| Crystal | Symmetry | Case | Method | Mean atomic volume [Å^3/atom] | expt. |
|---|---|---|---|---|---|
| Ga2Ni6Zn | C2/m, no. 12 | - | PBEsol | 11.3 | - |
| ordered Cd0.8Hg0.2S0.8Te0.2 | Cm, no. 8 | - | Stillinger-Weber (force field) | 26.5 | - |
| Mg2Hg3S5 | I-4m2 | - | PET-OMAD-S (machine-learned potential) | 24.1 | - |
| MgSSeSn | P6_3mc, no. 186 | - | rev-vdW-DF2 | 26.8 | - |
| Co2Pd3 | Cmmm, no. 65 | - | PET-OMat-S (machine-learned potential) | 13.8 | - |
| CdZn3O4 | P-4m2 | - | r²SCAN | 12.9 | - |
| Rb2FeF5 | P4/mmm | - | PBEsol | 18.9 | Rb2FeF5 (Pnma): volume 16.48 Å³/atom (diffraction) |
| AlFeRuTi | F-43m, no. 216 | - | WC | 13.0 | - |
| Mo2NbSe4Te2 | P3m1, no. 156 | - | rev-vdW-DF2 | 23.1 | - |
| C3H6NSb | C2/c, no. 15 | P = 4 GPa | r2SCAN+D3(BJ) | 9.6 | C3H6NSb (C2/c) at ambient pressure: volume 12.48 Å³/atom (173 K, diffraction) |
| AsCeORu | P4/nmm, no. 129 | - | MS1 | 16.8 | - |
| SrAu2In2 | P4/nmm | - | HSE12s | 25.3 | SrAu2In2 (Pnma): volume 24.10 Å³/atom (273 K, diffraction) |